DFT results

Within GLLB-SC, trigonal In₂GaP₃ (P3m1, No. 156) (+1.5% axial strain in the [0001] direction) is found to have a direction-averaged hole mass m_h (harmonic mean) of 0.200 m0. trigonal YGaN₂ (P3m1, No. 156) was studied in DFT-LDA, where its lowest zone-center optical phonon frequency (negative if imaginary) equals 120.5 cm^-1. GeSi2 (P-3m1) (+3.6% biaxial strain in the (0001) plane, other dimensions held) was studied in PBE0, where its calculated band-gap energy equals 1.6 eV. trigonal LuBiIn₂O₆ (P-3m1, No. 164) was studied in DFT (PBEsol), where its atomic volume equals 14 A^3/atom. monoclinic Ga₂GeSiO₇ (Cm, No. 8) was studied in PBE0@PBE, where its calculated band-gap energy equals 5.4 eV. As measured, unstrained Cu (Fm-3m) has a volume of 11.49 Å³/atom (180 K, diffraction). hcp Cu (biaxially strained by -1.6% in the (0001) plane) was studied in r²SCAN+rVV10, where its atomic volume equals 11 A^3/atom. In the lab, PbTiO3 (P4mm) shows an electronic permittivity of 6.25. Within DFT (PBEsol), macedonite (PbTiO₃) is found to have a lowest zone-center optical phonon frequency (negative if imaginary) of 89.30 cm^-1 and an average electronic part of the relative permittivity of 7.190. Within DFT (PBEsol), orthorhombic Ta₂O₅ (Cmmm, No. 65) is found to have an energy relative to the Cm phase of -29.27 meV/atom. Within PBE+D3, trigonal SnSi₅C₆ (P3m1, No. 156) (+2.25% equibiaxial strain in (0001), other strain components zero) is found to have a direction-averaged hole mass m_h (harmonic mean) of 0.629 m0. Within DFT (PBE), Mg2SSe (P3m1) is found to have an atomic volume of 25 A^3/atom. monoclinic Ta₃Co₈Al (C2/m, No. 12) was studied in PET-OMat-S (machine-learned potential), where its modulus of rigidity (Hill average) equals 104.7 GPa, its VRH-averaged elastic modulus E equals 270.8 GPa, its ν_VRH equals 0.293, its longitudinal wave speed c_L in a polycrystal equals 5.531 km s⁻¹, its S-wave velocity of the polycrystalline material equals 2.992 km s⁻¹ and its θ_D from the mean sound velocity equals 430.4 K. hexagonal Ti₃ReSe₈ (P-6m2, No. 187) (under 0.5 GPa pressure) was studied in rev-vdW-DF2, where its unit-cell edge length a equals 3.442 angstrom, its unit cell dimension c equals 24.77 angstrom, its ρ equals 6.283 g/cm3, its average nearest-neighbor distance equals 2.555 angstrom and its average nearest-neighbor distance at the 3-coordinate Se site equals 2.557 angstrom. trigonal ZrSnSe₄ (P-3m1, No. 164) (fixed ZrSnS₄ cell) was studied in DFT-LDA, where its density of electronic states g(E) within roughly 0.2 eV on either side of the Fermi level equals 0.137 states/eV per atom. trigonal In₅GaN₄As₂ (P31m, No. 157) was studied in SevenNet-0 (machine-learned potential), where its lowest zone-center optical phonon frequency (negative if imaginary) equals 51.30 cm^-1. trigonal K₃NaTe₂O₆ (P-3, No. 147) (biaxially strained by -1.2% in the (0001) plane) was studied in DFT (PBEsol), where its calculated band-gap energy equals 3.5 eV. When W0.75Mo0.25S2 (alloy, P63/mmc) is measured, the band gap is 2.27 eV (1 layer, 300 K, scanning tunnelling spectroscopy). Within r²SCAN+rVV10, hexagonal ordered W₀.₇₅Mo₀.₂₅S₂ (P-6m2, No. 187) (uniaxial ε_[0001] = +2.4%, ε_⊥ = 0) is found to have a calculated band-gap energy of 1.0 eV. orthorhombic CrMoN₂ (Pmm2, No. 25) was studied in DFT (PBE), where its density of electronic states g(E) within roughly 0.2 eV on either side of the Fermi level equals 0.620 states/eV per atom and its average Fermi velocity equals 3.522 10⁵ m/s. Within GLLB-SC, KCs3BrICl2 (P4/mmm) is found to have a conduction-band effective mass of 0.44 m0. orthorhombic KVW₂O₈ (Imma, No. 74) was studied in PBE+U, where its unit-cell edge length a equals 7.332 angstrom, its b-axis lattice constant equals 8.262 angstrom and its unit cell dimension c equals 10.07 angstrom. rhombohedral RhCo (R-3m, No. 166) was studied in vdW-DF2, where its magnetic moment equals 1.1 μB/atom. orthorhombic Sn₂ZrTiO₆ (Amm2, No. 38) (biaxially strained by +1.5% in the (001) plane) was studied in DFT (PBE), where its strain energy per atom equals 4.469 meV/atom and its average in-plane stress (tensile positive) equals 3.514 GPa. Within r2SCAN meta-GGA, Cd2ZnSe3 (I-4m2) (+1% biaxial strain in the (001) plane) is found to have an atomic volume of 27 A^3/atom. Within PBE+D3(BJ), W2Mo2S7Se (Pm) (-3% uniaxial strain along [010]) is found to have a direction-averaged hole mass m_h (harmonic mean) of 0.768 m0, a strain energy per atom of 12.40 meV/atom and a uniaxial stress (tension positive) of -7.610 GPa. tetragonal GaAl₃P₂Sb₂ (P-4m2, No. 115) (biaxially strained by +1% in the (001) plane) was studied in DFT (PBE), where its atomic volume equals 25 A^3/atom. In the lab, Si3N4 (P63/m) at ambient pressure shows a volume of 10.39 Å³/atom (200 K, diffraction). willemite-II Si₃N₄ (I-43d, No. 220) (under 4 GPa pressure) was studied in SevenNet-0 (machine-learned potential), where its atomic volume equals 10 A^3/atom. Within PET-MAD-S 1.6+D3(BJ) (machine-learned potential), SeS2 (C2) (+1% biaxial strain in the (010) plane) (remark: doubtful: it relaxed to a cell whose proportions differ from the given one's by over 8%) is found to have an atomic volume of 26 A^3/atom. Within PBE+D3(BJ), monoclinic HfPtS₄ (P2/m, No. 10) (+1.6% axial strain in the [001] direction) is found to have an atomic volume of 20 A^3/atom. In the lab, WO3 (P4/nmm) shows a = 5.25, c = 3.915 Å (α (tetragonal), phase stable 720 to 900 C). In the lab, WO3 (P21/c) shows a density of 7.16 g/cm³ (crystalline, approximate). alpha-WO₃ (P4/nmm, No. 129) was studied in DFT (PBE), where its unit-cell edge length a equals 5.366 angstrom, its unit cell dimension c equals 3.984 angstrom, its ρ equals 6.712 g/cm3 and its average nearest-neighbor distance equals 1.841 angstrom. Within DFT (PBE), monoclinic Hf₃Zr₂C₂N₃ (Cm, No. 8) (+3% equibiaxial strain in (100), other strain components zero) is found to have an average nearest-neighbor distance of 2.307 angstrom, a minimum distance from Zr to its nearest neighbors of 2.334 angstrom and a longest Zr bond length in the first coordination shell of 2.432 angstrom. Within DFT (PBEsol), a two-dimensional (2D) nanosheet of Hf₂ZrS₃Se₃ is found to have an EA of 5.2 eV. tetragonal Ni₃Cu₂Al₅ (P4/mmm, No. 123) (uniaxial ε_[110] = +3%, ε_⊥ = 0) was studied in SCAN, where its calculated band-gap energy equals 0.0 eV. Experiment gives Mg (P63/mmc) a C33 of 61.6 GPa (hcp, single crystal, 300 K), a C44 of 16.4 GPa (hcp, single crystal, 300 K), a Poisson's ratio of 0.29 (isotropic), a longitudinal speed of sound of 5.77 km/s (ultrasonic) and a transverse speed of sound of 3.05 km/s (drawn, annealed). hcp Mg (hcp (A3) input geometry) was studied in DFT (PBEsol), where its elastic stiffness constant C33 equals 70.67 GPa, its elastic stiffness constant C44 equals 19.25 GPa, its energy relative to the P63/mmc phase equals -6.48 meV/atom, its ν_VRH equals 0.273, its longitudinal wave speed c_L in a polycrystal equals 6.021 km s⁻¹ and its S-wave velocity of the polycrystalline material equals 3.364 km s⁻¹.